Relaxed structures from a DFT study of In on Bi's site in Bi2Se3 (R-3m)

They can include metastable forms and reference structures, such as a clean host or a free molecule. Learned potentials proposed many of the starting structures, and made any amorphous part.

A periodic cell (Bi19InSe30), relaxed in r2SCAN+rVV10:
50
Lattice="-10.3616 3.5894 0 -4.1447 -4.7858 -9.76 -6.217 -5.9823 9.76" pbc="T T T"
Bi -12.428 -2.394 -7.816
Bi -8.291 -2.398 -7.825
Se -14.51 -3.583 -6.272
Se -10.354 -3.587 -6.268
Se -6.227 -3.589 -6.271
Se -12.423 0.019 -6.268
Se -16.596 -4.797 -3.48
Se -12.458 -4.801 -3.474
Se -8.293 -4.797 -3.481
Se -14.512 -1.206 -3.491
Se -10.342 -1.223 -3.456
Se -6.216 -1.202 -3.476
Bi -18.668 -5.977 -1.915
Bi -14.528 -5.977 -1.92
Bi -10.371 -5.983 -1.925
Bi -6.219 -5.987 -1.931
Bi -12.449 -2.401 -1.916
Bi -8.287 -2.398 -1.92
Bi -4.142 -2.393 -1.939
Bi -10.365 1.201 -1.911
Se -16.591 -7.18 0.001
Se -12.437 -7.183 -0.004
Se -8.3 -7.182 -0.004
Se -10.356 -3.588 -0.006
Se -14.505 -3.495 0.048
Se -8.293 -0.002 -0.002
Se -4.154 0.001 -0.001
Se -0.012 -0.001 -0.003
Se -6.117 -3.638 0.065
Se -12.535 -0.06 0.065
In -14.505 -1.189 1.849
Bi -10.363 -8.37 1.945
Bi -16.568 -4.766 1.933
Bi -12.443 -4.767 1.928
Bi -8.267 -4.784 1.936
Bi -10.377 -1.206 1.933
Bi -6.206 -1.215 1.929
Bi -2.082 -1.215 1.93
Se -6.1 -5.913 3.374
Se -4.145 -2.503 3.377
Se -12.541 -2.329 3.372
Se -14.501 -5.968 3.484
Se -10.356 -5.963 3.49
Se -8.293 -2.392 3.489
Se -8.274 -7.19 6.27
Se -14.547 -3.611 6.292
Se -10.387 -3.562 6.278
Se -6.226 -3.592 6.278
Bi -12.448 -4.784 7.846
Bi -8.295 -4.779 7.824

A periodic cell (Bi37InSe57), relaxed in r2SCAN+rVV10:
95
Lattice="-4.1447 9.5717 -9.76 -14.5063 3.5894 0 -4.1447 11.9646 9.76" pbc="T T T"
Se -4.146 9.573 -9.751
Bi -16.579 11.962 -7.818
Bi -12.433 11.967 -7.818
Bi -8.291 11.966 -7.818
Se -4.144 7.176 -6.265
Se -14.506 10.77 -6.263
Se -10.362 10.766 -6.264
Se -6.218 10.767 -6.265
Se -16.579 14.359 -6.263
Se -12.426 14.367 -6.262
Se -8.287 14.363 -6.264
Se -10.358 5.982 -3.481
Se -6.209 5.984 -3.474
Se -16.579 9.572 -3.476
Se -12.431 9.57 -3.481
Se -8.282 9.573 -3.474
Se -4.138 9.571 -3.486
Se -10.328 13.142 -3.462
Se -14.498 13.162 -3.474
Se -6.213 13.155 -3.474
Se -16.573 16.746 -3.475
Se -12.444 16.736 -3.466
Se -8.296 16.749 -3.479
Bi -12.43 4.784 -1.927
Bi -8.287 4.786 -1.921
Bi -4.14 4.793 -1.917
Bi -14.5 8.368 -1.928
Bi -10.359 8.374 -1.921
Bi -6.208 8.379 -1.922
Bi -16.572 11.965 -1.925
Bi -12.427 11.954 -1.91
Bi -8.278 11.96 -1.917
Bi -18.646 15.553 -1.923
Bi -14.502 15.553 -1.923
Bi -10.351 15.551 -1.906
Bi -6.22 15.559 -1.921
Bi -12.436 19.148 -1.918
Bi -8.291 19.144 -1.925
Bi -16.578 19.15 -1.926
Se -10.358 3.588 0.008
Se -6.214 3.59 0.006
Se -2.071 3.589 0.005
Se -12.433 7.178 0.007
Se -8.288 7.178 0.003
Se -14.498 10.759 -0.001
Se -10.357 10.767 0.008
Se -12.434 14.354 0.009
Se -8.292 14.352 0.01
Se -18.65 17.949 0.003
Se -14.511 17.946 0.005
Se -10.362 17.942 0.011
Se -20.725 21.535 0.008
Se -16.577 21.536 0.007
Se -12.437 21.532 0.011
Se -4.14 7.283 0.066
Se -6.122 10.713 0.07
Se -16.662 14.304 0.064
Bi -14.509 5.987 1.943
Bi -10.359 5.982 1.944
Bi -6.206 6.002 1.938
Bi -16.589 9.587 1.936
Bi -12.432 9.568 1.947
Bi -8.266 9.567 1.942
In -4.145 9.57 1.856
Bi -6.207 13.137 1.936
Bi -14.529 13.156 1.936
Bi -10.367 13.153 1.948
Bi -16.592 16.728 1.934
Bi -12.44 16.744 1.943
Bi -8.288 16.74 1.943
Bi -18.653 20.332 1.943
Bi -14.515 20.331 1.942
Bi -10.365 20.335 1.94
Se -6.115 8.431 3.386
Se -16.683 12.021 3.38
Se -18.652 15.432 3.381
Se -14.511 8.385 3.499
Se -10.349 8.372 3.499
Se -12.448 11.96 3.5
Se -8.285 11.962 3.5
Se -14.513 15.547 3.495
Se -6.21 15.541 3.496
Se -10.365 15.552 3.498
Se -16.589 19.129 3.498
Se -12.437 19.141 3.497
Se -14.517 10.771 6.275
Se -10.358 10.773 6.279
Se -6.221 10.767 6.282
Se -16.58 14.355 6.279
Se -12.433 14.356 6.28
Se -8.288 14.388 6.296
Se -18.65 17.93 6.274
Bi -14.508 13.162 7.834
Bi -10.366 13.166 7.845
Bi -6.211 13.162 7.844

A periodic cell (Bi19InSe30), relaxed in HSE06:
50
Lattice="-10.3616 3.5894 0 -4.1447 -4.7858 -9.76 -6.217 -5.9823 9.76" pbc="T T T"
Bi -12.427 -2.398 -7.84
Bi -8.284 -2.394 -7.847
Se -14.508 -3.584 -6.33
Se -10.35 -3.586 -6.331
Se -6.226 -3.59 -6.329
Se -12.428 0.02 -6.33
Se -16.591 -4.798 -3.413
Se -12.464 -4.8 -3.419
Se -8.301 -4.793 -3.418
Se -14.51 -1.212 -3.436
Se -10.342 -1.219 -3.401
Se -6.219 -1.199 -3.413
Bi -18.674 -5.977 -1.892
Bi -14.524 -5.984 -1.897
Bi -10.378 -5.981 -1.9
Bi -6.225 -5.98 -1.911
Bi -12.446 -2.401 -1.894
Bi -8.295 -2.393 -1.9
Bi -4.147 -2.395 -1.916
Bi -10.363 1.208 -1.893
Se -16.591 -7.182 0
Se -12.436 -7.186 -0.004
Se -8.299 -7.185 -0.003
Se -10.358 -3.584 -0.006
Se -8.293 0 -0.004
Se -4.153 0.004 -0.004
Se -0.012 0.001 -0.003
Se -6.119 -3.639 0.063
Se -14.504 -3.491 0.052
Se -12.534 -0.06 0.063
In -14.501 -1.185 1.829
Bi -10.368 -8.369 1.921
Bi -16.565 -4.774 1.912
Bi -12.436 -4.777 1.903
Bi -8.266 -4.783 1.91
Bi -10.377 -1.206 1.907
Bi -6.205 -1.222 1.904
Bi -2.079 -1.219 1.907
Se -6.11 -5.923 3.313
Se -4.141 -2.487 3.324
Se -12.528 -2.343 3.31
Se -14.496 -5.963 3.431
Se -10.347 -5.964 3.433
Se -8.294 -2.392 3.432
Se -8.282 -7.186 6.335
Se -14.55 -3.615 6.35
Se -10.383 -3.566 6.338
Se -6.229 -3.593 6.331
Bi -12.45 -4.779 7.872
Bi -8.293 -4.771 7.853

A periodic cell (Bi19InSe30), relaxed in DD-RSH-CAM with forces of up to 0.13 eV/Å left:
50
Lattice="-10.3616 3.5894 0 -4.1447 -4.7858 -9.76 -6.217 -5.9823 9.76" pbc="T T T"
Bi -12.425 -2.396 -7.84
Bi -8.282 -2.392 -7.845
Se -14.504 -3.581 -6.329
Se -10.348 -3.583 -6.33
Se -6.223 -3.587 -6.326
Se -12.426 0.022 -6.331
Se -16.592 -4.795 -3.412
Se -12.466 -4.798 -3.418
Se -8.302 -4.79 -3.418
Se -14.511 -1.21 -3.436
Se -10.346 -1.216 -3.404
Se -6.22 -1.196 -3.412
Bi -18.674 -5.975 -1.893
Bi -14.525 -5.986 -1.899
Bi -10.379 -5.979 -1.9
Bi -6.226 -5.977 -1.911
Bi -12.446 -2.398 -1.894
Bi -8.299 -2.389 -1.902
Bi -4.148 -2.392 -1.915
Bi -10.362 1.211 -1.895
Se -16.59 -7.18 0
Se -12.435 -7.183 -0.003
Se -8.299 -7.184 -0.003
Se -10.358 -3.581 -0.006
Se -14.502 -3.51 0.04
Se -8.293 0.001 -0.005
Se -4.152 0.006 -0.003
Se -0.01 0.003 -0.002
Se -6.122 -3.636 0.062
Se -12.538 -0.062 0.068
In -14.514 -1.228 1.819
Bi -10.367 -8.368 1.922
Bi -16.564 -4.775 1.912
Bi -12.432 -4.777 1.904
Bi -8.267 -4.781 1.91
Bi -10.375 -1.205 1.909
Bi -6.203 -1.219 1.904
Bi -2.077 -1.217 1.909
Se -6.127 -5.933 3.327
Se -4.141 -2.506 3.307
Se -12.52 -2.347 3.315
Se -14.494 -5.96 3.433
Se -10.344 -5.962 3.435
Se -8.29 -2.391 3.433
Se -8.283 -7.184 6.337
Se -14.548 -3.612 6.346
Se -10.382 -3.564 6.34
Se -6.231 -3.591 6.332
Bi -12.451 -4.775 7.872
Bi -8.292 -4.769 7.855
